Pt4CoFe3 (No. 12) by DFT (PBEsol) => net moment 1.49 μB per atom
GaBNSb (P3m1) by DFT-LDA (remark: doubtful: it includes the strain energy of another functional's geometry) => energy of formation 0.05 eV per atom
K4Cd4As2BiSb (I4mm) by r2SCAN+SOC => volume 30.3 Å³ per atom
V5Ge3 (No. 193) by CHGNet 0.3.0 (machine-learned potential) => volume 14.1 Å³ per atom [experimental value: volume 14.23 Å³/atom (diffraction)]
Bi2Ti3ZrP2 (No. 156) by PET-MAD-S 1.6 (machine-learned potential) => shear modulus (Hill average) 64.65 GPa, Young's modulus (Hill average) 161.0 GPa, elastic constant C11 172.3 GPa, elastic constant C12 62.91 GPa, elastic constant C13 76.40 GPa, elastic constant C33 172.1 GPa
FeMnGeO4 (No. 74) by PBE+U => volume 11.6 Å³ per atom
PtCo4W (No. 216) by WC => density of states within about 0.2 eV of the Fermi level 1.455 states/eV per atom, spin polarisation near the Fermi level -56.91 %, largest spin moment on one atom 0.676 μB
Sc3Al (Pm-3m) by r2SCAN meta-GGA => density of states within about 0.2 eV of the Fermi level 1.443 states/eV per atom, mean Fermi velocity 2.352 10⁵ m/s, shear modulus (Hill average) 44.18 GPa, Young's modulus (Hill average) 108.2 GPa, elastic constant C11 107.1 GPa, elastic constant C12 44.51 GPa